Computed values

Q: What does DFT-LDA give for the CoPtGeSi (0 1 0) surface in Pmc2₁, No. 26 (18.1 Å slab)?
A: The work function is 4.97 eV.

Task: estimate the DFT-LDA result for the (11-20) surface of InGaAsSb in R3m (6.4 Å film).
Answer: work function 4.96 eV

Task: estimate the SCAN result for the FeB-type hafnium monosilicide (0 0 1) surface (10.5 Å slab).
Answer: work function 4.12 eV

Task: estimate the PBEsol+D3(BJ) result for the gold (1 1 1) surface in Fm3̄m, No. 225 (14.2 Å slab).
Answer: work function 5.30 eV
Measurements on it find a work function of 5.26 eV (fcc, single crystal, (111) face).

Q: What does RPBE give for the L12 Cu₃Pt (1 1 1) surface (4.3 Å slab)?
A: The work function is 4.87 eV.

Q: What does GGA-PBEsol give for the Fe₃CoNi₃ (1 0 0) surface in Imm2, No. 44 (6.2 Å slab)?
A: The work function is 4.41 eV.

Q: What does r²SCAN give for a (001) film of HfSi2 (about 9 Å thick, with Ti for the outermost Hf)?
A: The work function is 4.67 eV.

Q: What does RPBE give for a thin (001)-oriented layer of hafnium carbide (thickness ~9 Å, Nb replacing the outermost Hf atoms)?
A: The work function is 3.52 eV.

Task: estimate the rev-vdW-DF2 result for a (001) film of MoSi2 (about 8 Å thick, with Ge for the outermost Si).
Answer: work function 4.77 eV

Q: What does DFT-LDA give for a 2D slab of SrHfTe₆ in Amm2, No. 38 (1-layer) (remark: doubtful)?
A: The work function is 5.29 eV.

Q: What does GGA-PBE give for the rhombohedral bismuth (0001) surface in R3̄m, No. 166 (11.6 Å slab)?
A: The work function is 4.22 eV.
As measured, Bi (rhombohedral, R-3m) has a work function of 4.34 eV.

Task: estimate the GGA-PBEsol result for the ZrNbCN (112̄0) surface in R3m, No. 160 (8.0 Å slab).
Answer: work function 3.29 eV

Q: What does GGA-PBEsol give for the (10-10) surface of Ta2NbN3 in P-62m (9.0 Å film)?
A: The work function is 4.70 eV.

Q: What does GGA-PBEsol give for the B20 PtAl (0 0 1) surface in P2₁3, No. 198 (9.7 Å slab)?
A: The work function is 4.57 eV.

Task: estimate the GGA-PBE result for the TaWC (112̄0) surface in P3m1, No. 156 (7.7 Å slab).
Answer: work function 3.93 eV

Q: What does GGA-PBE give for the ordered Hf₀.₅Zr₀.₅C (112̄0) surface in R3̄m, No. 166 (6.6 Å slab)?
A: The work function is 3.21 eV.

Task: estimate the GGA-PBE result for the orthorhombic ruthenium ditelluride (1 0 0) surface (5.3 Å slab).
Answer: work function 4.63 eV

Q: What does GGA-PBE give for an In dopant on a Mo site (InMo) in a sheet of molybdenum disulfide (substitution level 1/12)?
A: The work function is 5.58 eV.

Q: What does GGA-PBE give for the rock-salt hafnium nitride (0 0 1) surface (11.3 Å slab)?
A: The work function is 2.29 eV.
Measurements on HfN (Fm-3m) find a work function of 3.7 eV.

Q: What does GGA-PBE give for the B2 HfOs (1 1 0) surface (9.1 Å slab)?
A: The work function is 4.52 eV.

Q: What does GGA-PBE give for the (100) surface of Ag2CuSn in Pmn21 (4.6 Å film)?
A: The work function is 4.32 eV.

Q: What does GGA-PBEsol give for the TiAu₂ (1 0 0) surface in I4/mmm, No. 139 (6.8 Å slab)?
A: The work function is 4.36 eV.

Q: What does revPBE+D3(BJ) give for a Sb dopant on a S site (SbS) in a sheet of indium monosulfide (25% Sb-doped) (remark: doubtful)?
A: The work function is 6.02 eV.

Task: estimate the r²SCAN result for a thin (001)-oriented layer of CuAl₅ (~13 Å thick ({111} of the parent cubic lattice), outermost Al replaced by Pt).
Answer: work function 4.70 eV

Task: estimate the vdW-DF-cx result for the TiVO₄ (1 0 0) surface in P4̄2₁m, No. 113 (4.6 Å slab).
Answer: work function 5.02 eV

Q: What does GGA-PBEsol give for a Sb dopant on a Te site (SbTe) (next to 3 Ti) in a sheet of TiPtSe₂Te₂ (substitution level 1/8) (remark: doubtful)?
A: The work function is 4.92 eV.

Q: What does GGA-PBEsol give for the SrPdPtAs₂ (1 1 0) surface in P4/nmm, No. 129 (4.4 Å slab)?
A: The work function is 3.82 eV.

Task: estimate the GGA-PBE result for the Si₂CGe (112̄0) surface in P3m1, No. 156 (3.4 Å slab).
Answer: work function 4.40 eV

Q: What does DFT-LDA give for the Nb₂CN (101̄0) surface in R3̄m, No. 166 (4.5 Å slab)?
A: The work function is 4.48 eV.

Task: estimate the GGA-PBE result for the alpha-tantalum (1 1 0) surface (16.4 Å slab).
Answer: work function 4.73 eV
Experiment gives it a work function of 4.8 eV (single crystal, (110) face, linear temperature fit extrapolated to 0 K, thermionic emission).

Task: estimate the DFT-LDA result for a sheet of C in R-3m (1 layer) (remark: doubtful).
Answer: work function 4.58 eV
Experiment gives C (P63/mmc) a work function of 4.8 eV (film, 7 layers, Kelvin probe force microscopy in ultra-high vacuum).

Task: estimate the GGA-PBEsol result for the (010) surface of Al6AsP2Sb3 in Cm (6.2 Å film) (remark: doubtful).
Answer: work function 5.06 eV